Computed values

With DFT-r2SCAN, we obtain for YScAl₂O₆ (#31) a heat of formation of -3.60 eV atom⁻¹.
Calculations on a (3 2 1) slab of Ru₄Ge₃ (#220) with DFT-r2SCAN (remark: perhaps lowered by a distortion) yield a surface formation energy of 1.08 J m-2.
With r2SCANh, we obtain for CdUO4 (Cmmm) a calculated VBM–CBM gap of 3.26 eV.
Calculations on the (100) surface of Ba3ZnO (Pnma) with DFT-r2SCAN yield a r²SCAN adsorption energy E_ads of molecularly adsorbed NH₃ of -0.55 eV.
With DFT-r2SCAN, we obtain for a (1 0 1) slab of NaAgGa₂O₄ (#4) (remark: may be polar) a surface formation energy of 0.96 J m-2.
Calculations on CsRb3Lu4O8 (R-3m) with DFT-r2SCAN yield a modulus of rigidity (G) of 55 GPa and a tensile modulus of 139 GPa.
Calculations on MgFe₂O₄ (#63) with DFT-r2SCAN yield a V/N of 9.7 A^3/atom. In experiments on MgFe2O4 (P4122), the volume is 9.98 Å³/atom (diffraction).
With an estimate of Ce³⁺'s light (PBEsol ΔSCF and a learned potential's force constants, scaled to measurement), we obtain for CaMg₇O₈ (#225) an estimated Ce³⁺ 5d→4f emission energy of 2.83 eV.
With DFT-r2SCAN, we obtain for alpha-Al₄SiC₄ a magnetic moment per atom of 0.00 Bohr magnetons per atom.
With DFT-r2SCAN, we obtain for a (2 0 1̄) slab of Sc₂Fe₂RuAl (#12) a surface formation energy of 1.94 J m-2.
With r2SCAN+rVV10, we obtain for the (111) surface of CaInTe2 (P4/mmm) a work function of 4.11 eV.
Calculations on a neutral O vacancy in KWO3 (Pm-3m) (O-rich) with DFT-r2SCAN yield a defect formation enthalpy ΔHf of 6.64 eV.
Calculations on Ba₃AgCrN₃ (#176) with DFT-r2SCAN yield a magnetic moment per atom of 0.00 Bohr magnetons per atom.
With DFT-r2SCAN, we obtain for Mn₅CoN₂ (#65) a magnetic moment per atom of 0.00 Bohr magnetons per atom.
With r2SCAN+rVV10, we obtain for a (0 0 1) slab of BaHgTe₂ (#29) a surface formation energy of 0.41 J m-2.
With DFT-r2SCAN, we obtain for Ta₂FeGe₆ (#71) a highest magnetic moment on any atom of 2.29 Bohr magnetons, a saturation magnetic polarisation Js of 0.15 T, a magnitude of the spin polarization at the Fermi level of 9 % and a magnetic energy difference ΔE = E_other − EFM (lowest-energy other order) of 12 meV per magnetic atom.
With DFT-r2SCAN, we obtain for Hf₃TaC₄ (#221) a heat of formation of -1.00 eV atom⁻¹.
Calculations on Tl₂TiF₆ (#166) with DFT-r2SCAN yield a heat of formation of -2.98 eV atom⁻¹.
With DFT-r2SCAN, we obtain for TiBeB (#194) a density of 3.87 g/cm^3, a decomposition energy (negative if stable) of 87 meV atom⁻¹, an energy of cohesion of 5.48 eV atom⁻¹ and an electronic DOS g(EF) of 0.29 per eV per atom.
Calculations on GdY₇Si₈O₂₈ (#3) with DFT-r2SCAN yield a modulus of rigidity (G) of 61 GPa and a tensile modulus of 162 GPa.
With DFT-r2SCAN, we obtain for LaN₂ (#15) a heat of formation of -1.05 eV atom⁻¹.
With DFT-r2SCAN, we obtain for CsTh₂Al₄Si₆ (#164) a density of 4.84 g/cm^3, an energy of cohesion of 4.56 eV atom⁻¹ and an electronic DOS g(EF) of 0.196 per eV per atom.
With DFT-HSE06, we obtain for Ga2GeO5 (Pnma) a heat of formation of -1.85 eV atom⁻¹.
With r2SCAN+U, we obtain for Ba₂CaLaFe₄O₁₀ (#47) a magnetic moment per atom of 0.00 Bohr magnetons per atom.